Q: What does r2SCAN+rVV10 give for W$_6$Ag (110) (C2/m, no. 12) (8.1 Å film)?
A: The calculated band gap is 0.00 eV.

Task: estimate the r2SCAN meta-GGA result for BaPbRhGe$_2$ (Fmm2, no. 42).
Answer: Θ$_D$ (elastic) 235.4 K

Q: What does r2SCAN meta-GGA give for the (110) surface of La3Ir3Ga2 (Cmcm) (7.8 Å film)?
A: The DOS within ~0.2 eV of E$_F$ is 0.619 states/eV per atom.

Task: estimate the HSE06 hybrid DFT result for a substitutional Al impurity at the Cd site (Al$_\text{Cd}$) (site 2 of 2) in Mg$_2$Cd$_3$S$_5$ (R-3m, no. 166) (1 in 9).
Answer: calculated largest spacing between adjacent energy levels near the Fermi level 2.001 eV and calculated HOMO-LUMO gap 0.000 eV

Q: What does r2SCAN meta-GGA give for Mn3FePt2Ni6 (Pmm2)?
A: The DOS within ~0.4 eV of E$_F$ is 0.553 states/eV per atom, the spin polarization near the Fermi level is -22.65 % and the largest on-site spin moment is 3.727 μB.

Task: estimate the DFT (PBEsol) result for a neutral La-on-Ag antisite defect (La$_\text{Ag}$) in BaLaAgS$_3$ (C2/m, no. 12) (36-atom cell) (remark: doubtful: the moment doesn't fit the electron count, so bands are partly filled on this k-mesh).
Answer: net spin magnetization integrated over the cell 1.043 μB and largest on-site spin moment 0.140 μB

Q: What does r2SCAN meta-GGA give for Zn substituting for Cu in TiAgCu4 (F-43m) (1 in 16)?
A: The substitution energy E$_{sub}$ is -0.31 eV.

Task: estimate the mBEEF result for a substitutional Fe impurity at the Si site (Fe$_\text{Si}$) in Mn$_3$Si (trimanganese silicide) (Fm-3m, no. 225) (1 in 8) (remark: doubtful: it includes the strain energy of another functional's geometry).
Answer: substitution energy E$_{sub}$ 3.77 eV

Task: estimate the PBEsol+SOC result for Ti substituting for U in KUO3 (Pm-3m) (1 in 7) (remark: doubtful: the moment doesn't fit the electron count, so bands are partly filled on this k-mesh).
Answer: net spin magnetization integrated over the cell 3.615 μB, largest on-site spin moment 0.655 μB and maximum on-site orbital magnetic moment (absolute value) 0.774 μB

Q: What does r2SCAN meta-GGA give for NiRh$_2$O$_4$ (nickel rhodite) (I4$_1$/amd, no. 141)?
A: The largest on-site spin moment is 1.492 μB.

Q: What does r2SCAN meta-GGA give for a neutral Ga-on-Sb antisite defect (Ga$_\text{Sb}$) in Au$_7$GaSn$_2$Sb$_2$ (I4/mmm, no. 139) (24-atom cell)?
A: The DOS within ~0.4 eV of E$_F$ is 0.400 states/eV per atom.

Task: estimate the DFT (PBEsol) result for HfW$_2$RuO$_8$ (010) (Cmm2, no. 35) (6.9 Å film).
Answer: workfunction 5.11 eV

Task: estimate the HSE06 hybrid DFT result for Cs$_2$PbCl$_6$ (caesium hexachloroplumbate(IV)) (P-3m1, no. 164).
Answer: a 7.449 Å, c-axis lattice parameter 6.361 Å, D$_{calc}$ 3.725 g/cm³, avg. NN distance r$_{NN}$ 2.799 Å and separation of the closest pair of atoms 2.533 Å

Task: estimate the PBEsol+DMFT result for the (100) surface of WFeIr2 (I4/mmm) (7.7 Å film).
Answer: calculated band gap 0.00 eV

Q: What does GAM give for S substituting for Se in BaSrSe2O6 (R-3) (1 in 8)?
A: The calculated largest spacing between adjacent energy levels near the Fermi level is 4.265 eV and the calculated HOMO-LUMO gap is 4.265 eV.

Task: estimate the EAM (force field) result for TaCo (Cmcm) (remark: doubtful: it relaxed to a cell whose proportions differ from the given one's by over 8%).
Answer: average volume per atom 14.5 Å³ per atom

Task: estimate the HSE06 hybrid DFT result for Pd$_3$PtZn$_2$ (P4/mmm, no. 123).
Answer: DOS within ~0.4 eV of E$_F$ 0.341 states/eV per atom

Task: estimate the DFT (PBEsol) result for NbMo$_2$Pt (Ama2, no. 40) (remark: without LO-TO splitting).
Answer: highest phonon wavenumber at q = 0 (without LO–TO splitting) 295 cm-1

Q: What does DFT (PBEsol) give for Ba$_4$SiCl$_4$ (110) (C2/m, no. 12) (13.2 Å film)?
A: The calculated band gap is 0.62 eV.

Task: estimate the r2SCAN meta-GGA result for MoPt2 (Immm).
Answer: DOS within ~0.2 eV of E$_F$ 0.605 states/eV per atom and average v$_F$ 5.372 10⁵ m/s

Q: What does DD-PBE0 give for a substitutional Zn impurity at the Tl site (Zn$_\text{Tl}$) (6-fold site) in Cs$_2$Tl$_3$Br$_5$ (C2/m, no. 12) (1 in 9)?
A: The calculated largest spacing between adjacent energy levels near the Fermi level is 2.963 eV, the calculated HOMO-LUMO gap is 1.690 eV, the net spin magnetization integrated over the cell is 1 μB and the largest on-site spin moment is 0.091 μB.

Task: estimate the r2SCAN meta-GGA result for Mn$_2$Pd$_6$Ag (100) (C2/m, no. 12) (4.1 Å film) (remark: not the ground state).
Answer: calculated band gap 0.00 eV

Q: What does r2SCAN meta-GGA give for Zr$_3$O (R-3c, no. 167)?
A: The average volume per atom is 18.0 Å³ per atom.
Experiment gives it a volume of 17.83 Å³/atom (diffraction).

Q: What does vdW-DF3-opt1 give for a two-dimensional structure of Sn$_4$GeS$_5$Se$_5$ (Cm, no. 8) (1 layer) (remark: doubtful)?
A: The CBM depth below vacuum is 5.78 eV.

Q: What does DFT-LDA give for a neutral Si-on-Ni antisite defect (Si$_\text{Ni}$) (4-fold site) in LaNi$_2$Si$_2$ (P4/nmm, no. 129) (30-atom cell)?
A: The DOS within ~0.4 eV of E$_F$ is 0.525 states/eV per atom.

Q: What does EAM (force field) give for CoPt$_6$Ni$_5$ (Cmmm, no. 65)?
A: The wavenumber of the lowest-lying optical phonon at the Brillouin zone centre (negative if imaginary) is 70.53 cm-1.

Task: estimate the DFT (PBEsol) result for a substitutional P impurity at the S site (P$_\text{S}$) (next to 1 Hf and 2 Zr) in a sheet of HfZrTaS$_6$ (1 in 18) (remark: doubtful).
Answer: DOS within ~0.4 eV of E$_F$ 0.295 states/eV per atom

Q: What does DFT (PBEsol) give for ScMo$_2$Al$_4$ (101) (I4/mmm, no. 139) (8.2 Å film)?
A: The workfunction is 4.53 eV.

Task: estimate the r2SCAN+rVV10 result for the (100) face of RbIO$_2$F$_2$ (rubidium difluoroiodate) (Pca2$_1$, no. 29) (12.7 Å film).
Answer: CBM depth below vacuum 2.04 eV

Task: estimate the MS1 result for Sr$_2$CaIn$_2$As$_4$ (C2/m, no. 12) (remark: doubtful: it includes the strain energy of another functional's geometry).
Answer: E$_{form}$ -0.86 eV atom⁻¹

Task: estimate the r2SCAN meta-GGA result for KNa$_4$I$_5$ (100) (I4/mmm, no. 139) (9.3 Å film).
Answer: surface energy per unit area 0.20 J m-2

Task: estimate the DFT-LDA result for a neutral As-on-Ga antisite defect (As$_\text{Ga}$) in InGaAs$_2$ (Pmc2$_1$, no. 26) (32-atom cell, from the pure elements) (remark: doubtful: it includes the strain energy of another functional's geometry).
Answer: formation energy E$_f$ 1.74 eV